Calculated properties

formula  space group  system  theory  result  experiment
hexagonal EuTiCr₃As₅  P6₃/mmc  -  r2SCAN  net spin moment 0.00 Bohr magnetons per atom  -
orthorhombic Ni₃Pt₄  Immm  -  r2SCAN  volume 13.5 Å^3/atom  -
Na3Li3Cu4CoF21  P1  -  r²SCAN+U  formation enthalpy -2.23 eV/atom  -
monoclinic Zr₈O₃N₂  C2/m  -  the RPA on the bulk modulus (on r²SCAN's orbitals)  bulk modulus in the random-phase approximation 189 GPa  -
Ti4MoNi3  Cmcm  (401) surface  PBEsol  surface energy 2.12 J m-2  -
InAlN2  Pna21  (320) surface  r2SCAN  surface energy 1.93 J m-2  -
triclinic Zn₂V₂O₇  P1̄  -  r2SCAN  incompressibility 100 GPa  Zn2V2O7 (C2/c): bulk modulus 58 GPa (powder, synchrotron XRD under pressure)
monoclinic Ca₃ZrO₅  P2₁/c  -  r2SCAN  density ρ 3.99 g/cc; ΔE vs. competing phases 33 meV atom⁻¹; cohesive energy Ec 6.30 eV/atom  -